Calculated properties

- Al2GaN2Sb (space group No. 119): r2SCAN meta-GGA density of states within about 0.2 eV of the Fermi level 0.415 states/eV per atom, Drude plasma energy (mean over directions) 5.128 eV, Drude plasma energy (in the basal plane) 6.017 eV, Drude plasma energy (along c) 2.544 eV, resistivity times mean free path, ρλ (mean over directions) 14.79 10⁻¹⁶ Ω m², resistivity times mean free path, ρλ (in the basal plane) 12.31 10⁻¹⁶ Ω m²
- L12 TiCo3 (space group Pm-3m): r2SCAN meta-GGA (remark: doubtful) density of states within about 0.2 eV of the Fermi level 0.817 states/eV per atom, mean Fermi velocity 2.819 10⁵ m/s, spin polarisation near the Fermi level -92.64 %, largest spin moment on one atom 1.286 μB
- CaLa2Cd3 (space group P4/mmm): DFT (PBEsol) density of states within about 0.2 eV of the Fermi level 0.936 states/eV per atom
- GaCu4Sc (space group No. 65): DFT-LDA density of states within about 0.2 eV of the Fermi level 0.509 states/eV per atom
- Bi2Ni2LaBa (space group No. 164): r2SCAN meta-GGA density of states within about 0.2 eV of the Fermi level 0.708 states/eV per atom
- InPt2Fe (space group No. 123): DFT (PBEsol) (remark: not the ground state) density of states within about 0.2 eV of the Fermi level 0.676 states/eV per atom, mean Fermi velocity 4.105 10⁵ m/s, spin polarisation near the Fermi level -56.06 %, shear modulus (Hill average) 56.08 GPa, Young's modulus (Hill average) 153.4 GPa, elastic constant C11 270.6 GPa
- TiNbCN (space group P21/m): DFT (PBEsol) density of states within about 0.2 eV of the Fermi level 0.323 states/eV per atom, shear modulus (Hill average) 192.8 GPa, Young's modulus (Hill average) 476.2 GPa, Poisson's ratio (Hill average) 0.235, longitudinal speed of sound in a polycrystal 9.059 km/s, transverse speed of sound in a polycrystal 5.332 km/s; vs measured: TiNbCN (alloy, Fm-3m): Young's modulus 460 GPa (sound velocity), Poisson's ratio 0.22 (sound velocity)
- AgNiY2 (space group No. 38), on the lattice of Y2PtAg: HSE06 hybrid DFT density of states within about 0.2 eV of the Fermi level 0.563 states/eV per atom, mean Fermi velocity 4.844 10⁵ m/s
- Y2TiNbGe2 (space group P-4m2), on the lattice of Sc2TiNbGe2: DFT (PBEsol) (remark: doubtful: two programs disagree under PBEsol) density of states within about 0.2 eV of the Fermi level 0.842 states/eV per atom
- CuIr2Ag (space group No. 123): rev-vdW-DF2 density of states within about 0.2 eV of the Fermi level 1.565 states/eV per atom, mean Fermi velocity 3.063 10⁵ m/s
- Ir2TaMg (space group No. 123): DFT (PBEsol) density of states within about 0.2 eV of the Fermi level 0.561 states/eV per atom, mean Fermi velocity 5.881 10⁵ m/s, shear modulus (Hill average) 88.09 GPa, Young's modulus (Hill average) 226.1 GPa, elastic constant C11 297.3 GPa, elastic constant C12 119.3 GPa
- RhGe2 (space group I4/mcm): HSE06 hybrid DFT density of states within about 0.2 eV of the Fermi level 0.332 states/eV per atom, shear modulus (Hill average) 56.07 GPa, Young's modulus (Hill average) 150.7 GPa, elastic constant C11 282.3 GPa, elastic constant C12 108.4 GPa, elastic constant C13 98.32 GPa